First-principles data

ScZrTi₂Sb₂ in I4mm, No. 107 | LAK (remark: doubtful: it includes the strain energy of another functional's geometry) | formation energy -0.6 eV/atom
Ba5P4 in Cmce | AM05 | calculated E_g^dir 1.085 eV
BaCuAgO₂ in C2/c, No. 15 | DFT-r2SCAN | volume 17 Å^3/atom
HfCo2Ga in Fm-3m, -3% uniaxial strain along [111] | HSE12 | net magnetic moment μ 0.8 Bohr magnetons per atom; vs experiment: unstrained HfCo2Ga (Fm-3m): saturation moment per atom 0.15 μB
Ba₂Ca₂O₂SeTe in P3m1, No. 156 | SevenNet-0 (machine-learned potential) | Voigt–Reuss–Hill shear modulus 14.35 GPa | E_VRH 38.65 GPa | c11 61.89 GPa | c12 34.44 GPa | c13 33.33 GPa | c33 53.41 GPa
BaLaCuS₂Te in Cmcm, No. 63 | DFT-r2SCAN | ω_max(Γ) of the simulation cell 264.7 cm⁻¹
Pt₂AuCu in P4mm, No. 99 | rev-vdW-DF2 | volume 15 Å^3/atom
NaBiTe₂ in R3m, No. 160 | WC | calculated energy gap 0.8 eV
Na₂PbSe₂O₈ in R-3m, No. 166 | DFT (LDA) | calculated energy gap 2.9 eV
Hf2NbSe2Te4 in P3m1, +1.5% uniaxial strain along [11-20] | r2SCAN+D3(BJ) | min. optical phonon freq. at Γ (imag. as negative) 17.99 cm⁻¹
Hf4TeSe3 in I4mm | rev-vdW-DF2 | electronic DOS in a window of about ±0.4 eV centered on the Fermi energy 0.435 states/eV per atom
Ti2WAl9 in Fmmm | DFT-PBEsol | min. optical phonon freq. at Γ (imag. as negative) 113.1 cm⁻¹ | λ 0.137 | electron mean free path (EMFP) at 300 K 13.32 nm
VWCuPt in Pmmm, No. 47 | HSE12s | electronic DOS in a window of about ±0.2 eV centered on the Fermi energy 0.639 states/eV per atom | mean Fermi speed 4.828 10⁵ m/s
RuNiCuAl2 in I4mm, -1.2% uniaxial strain along [110] | DFT-PBEsol | electronic DOS in a window of about ±0.2 eV centered on the Fermi energy 0.435 states/eV per atom | unscreened plasma energy averaged over polarisation directions 5.151 eV | ⟨ρλ⟩ (orientational average) 10.40 10⁻¹⁶ Ω m² | strain energy 1.387 meV atom⁻¹ | σ (uniaxial, tension positive) -3.088 GPa
ScRuPtSn in I-4m2 | PBEsol+DMFT | largest persistent d-electron local moment in the paramagnet 0.053 μ_B | highest instantaneous on-site magnetic moment of the d electrons 1.426 μ_B | quasiparticle mass renormalisation 1.079
Ta₅Mo₂ in R-3m, No. 166 | vdW-DF-cx | electronic DOS in a window of about ±0.2 eV centered on the Fermi energy 0.960 states/eV per atom
CdSbP in C2, +0.5% uniaxial strain along [100] | DFT-r2SCAN | volume 27 Å^3/atom
Hg₇Se₂Te₅ in R3m, No. 160 | N12 | volume 34 Å^3/atom
Al₂B₃N₅ in I-4m2, No. 119, at 4 GPa | TASK | calculated energy gap 3.6 eV
SrYPt₂Zn in F222, No. 22 | MS0 | electronic DOS in a window of about ±0.4 eV centered on the Fermi energy 0.498 states/eV per atom
Cu₂CdSiSeTe₃ in Cm, No. 8 | DFT-HSE06 | shortest bond length from Se to its first coordination sphere 2.318 Å | d_max from Se to its first coordination shell 2.715 Å
La2AlSi2 in Immm | DFT-r2SCAN | mass density 5.082 g/cm³ | nearest-neighbor distance averaged over all atoms 2.780 Å | unit cell dimension a 4.257 Å | cell length b 5.806 Å | c-axis lattice parameter 9.544 Å | average distance from the Al site to its 4 nearest neighbors 2.718 Å
CdHg₃ZnS₅ in R3m, No. 160, at 0.5 GPa | DFT-r2SCAN | unit cell dimension a 4.081 Å | c-axis lattice parameter 50.65 Å | mass density 6.409 g/cm³ | nearest-neighbor distance averaged over all atoms 2.477 Å | shortest bond length from Cd to its first coordination sphere 2.520 Å | d_max from Cd to its first coordination shell 2.523 Å
AlGaSnI₆ in R3, No. 146, uniaxial strain ∥ [1-100]: -0.5% | rVV10 | volume 40 Å^3/atom
Mg2Zn2STeSe2 in Pmm2 | DFT-r2SCAN (remark: doubtful) | hole effective mass m_h* harmonically averaged over directions 0.524 m0
MgWRh₂ in P4/mmm, No. 123, (100) in-plane biaxial strain of +4.5% | TASK | electronic DOS in a window of about ±0.2 eV centered on the Fermi energy 0.626 states/eV per atom
1T-PtSe₂ in P-3m1, No. 164 | OFR2 | electronic DOS in a window of about ±0.4 eV centered on the Fermi energy 0.218 states/eV per atom
CsK₃SSe in R3m, No. 160 | AM05 (remark: doubtful: it includes the strain energy of another functional's geometry) | excess enthalpy over a mechanical mixture of R-3m Cs₄SSe and R-3m K₄SSe 16.98 meV atom⁻¹
LaYO₂Te in I4mm, No. 107 | DFT-PBEsol | B_0 79 GPa
La₃ScO₆ in R-3, No. 148 | DFT-PBEsol | ω_max(Γ) of the simulation cell 557.4 cm⁻¹
MnP-type PtGe, (100) in-plane biaxial strain of +1.5% | DFT-r2SCAN (remark: without LO-TO splitting) | top zone-centre optical mode 246 cm⁻¹
V2Sn in I4/mmm, at 9 GPa | DFT (LDA) | min. optical phonon freq. at Γ (imag. as negative) 195.6 cm⁻¹